Simulation summary

Calculations on Bi2Te2S [C2/m] with HSE06+D3(BJ) yield a theoretical energy band gap of 0.45 eV. Experimentally, Bi2Te2S (R-3m) has a band gap of 0.22 eV (polycrystal, from the Seebeck coefficient against temperature).
With PBEsol, we obtain for cubic InCoRhSc [F-43m] a lowest zone-center optical phonon frequency (negative if imaginary) of 178.1 cm-1.
Calculations on CaAu2Zn2Ga2 [R-3m] with PET-OMat-S (machine-learned potential) yield an incompressibility of 66 GPa.
Calculations on Mn2Pd3Au6 [C2/m] with PBEsol+DMFT yield a largest long-lived d-shell local moment in the paramagnetic state of 3.991 μ_B and a max. instantaneous d moment of 4.072 μ_B.
Calculations on the (10-10) surface of LaPd2Ga [P63/mmc] (11.4 Å film) with OFR2 yield an electron work function of 3.34 eV.
Calculations on Si substituting for Sb in Ca3SbBr3 [Pm-3m] (1 in 4) with MACE-MPA-0 (machine-learned potential) yield a ΔE_sub of 1.76 eV.
With WC, we obtain for W substituting for Sc (W_Sc) (next to 7 Cu, 6 Sc and 1 Zn) in orthorhombic ZnCu₅Sc₆ [Cmmm] (1 of 18 replaced) (remark: doubtful: it includes the strain energy of another functional's geometry) a ΔE_sub of 2.11 eV.
With r2SCAN, we obtain for a tetragonal BiBaS₂F(101) slab [P4/nmm] (11.8 Å slab) an ionization potential (IP) of 4.08 eV.
With HISS+SOC, we obtain for a monoclinic Al₇Ga₂W₂(010) slab [C2/m] (8.1 Å slab) (remark: doubtful: it includes the strain energy of another functional's geometry) a surface energy per unit area of 1.48 J m-2.
Calculations on orthorhombic CoHf₃ [Cmcm] with r2SCAN+rVV10 yield a DOS near EF (about ±0.4 eV) of 1.104 states/eV per atom.
Calculations on I substituting for Te (I_Te) in tetragonal Cu₂SiTe₄ [I-42m] (dopant: I, 5%) with r2SCAN yield a lattice constant a of 5.945 Å, a cell parameter along the c axis of 11.08 Å, an average distance from the impurity site to the 3 nearest atoms of 2.650 Å and a relative change in volume per atom of 0.977 %.
With PBEsol, we obtain for a neutral Al vacancy in Hf2AlSi2 [Immm] (30-atom cell) a DOS near EF (about ±0.4 eV) of 0.349 states/eV per atom.
With r2SCAN, we obtain for IrRhCo2 [I-4m2] a theoretical energy band gap of 0.00 eV.
Calculations on a tetragonal ZnLaCa(100) slab [I4mm] (5.4 Å slab) with r2SCAN+SOC yield an electron work function of 3.23 eV.
Calculations on MgLa2N2 [I4/mmm] with r2SCAN yield a ΔHf of -1.16 eV/atom.
With SCAN+rVV10, we obtain for As substituting for Sn (As_Sn) in tetragonal tin disulfide [I4₁/amd] (1 of 8 replaced) a theoretical widest gap in the density of states around EF of 0.391 eV and a theoretical gap between the highest occupied and lowest unoccupied levels of 0.000 eV. Experiment gives SnS2 (P-3m1) a band gap of 2.22 eV (single crystal, n-type, grown by chlorine vapor transport).
Calculations on Mg substituting for Si (Mg_Si) (site 2 of 2) in orthorhombic silica [P2₁2₁2₁] (1 of 16 replaced) with HSE06 yield a theoretical widest gap in the density of states around EF of 5.424 eV, a theoretical gap between the highest occupied and lowest unoccupied levels of 0.765 eV, a M_tot per cell of 2 μ_B and a highest spin moment of any atom of 0.390 μ_B. Measurements on undoped SiO2 (quartz, P3121) find a band gap of 9.0 eV (approximate).
Calculations on an orthorhombic PdNbSi(110) slab [Pnma] (8.1 Å slab) with r2SCAN yield a DOS near EF (about ±0.2 eV) of 0.623 states/eV per atom.
Calculations on Mg2Pd [I4/mcm] with HISS yield a theoretical energy band gap of 0.00 eV.
With rev-vdW-DF2, we obtain for As substituting for Se in CdAl4P4Se [R3m] (1 in 4) (remark: doubtful: the moment doesn't fit the electron count, so bands are partly filled on this k-mesh) a M_tot per cell of 0.556 μ_B and a highest spin moment of any atom of 0.144 μ_B.
With HSE06+D3(BJ), we obtain for Sb substituting for S (Sb_S) (site 4 of 4) in hexagonal MoTaV₂S₈ [P-6m2] (1 of 24 replaced) (remark: doubtful) a ΔE_sub of 2.46 eV.
With HSEsol, we obtain for a 2D slab of rhombohedral InSnSbTe₄ [R3m] (number of layers: 1) (remark: doubtful) an ionization potential (IP) of 5.47 eV.
With PET-OMAD-S (machine-learned potential), we obtain for a trigonal Cd₂SSe(11-20) slab [P3m1] (8.4 Å slab) a surface energy per unit area of 0.32 J m-2.
Calculations on AgInP2Se6 [P-31c] with HSE06+D3 yield a theoretical minimum direct energy gap of 1.721 eV.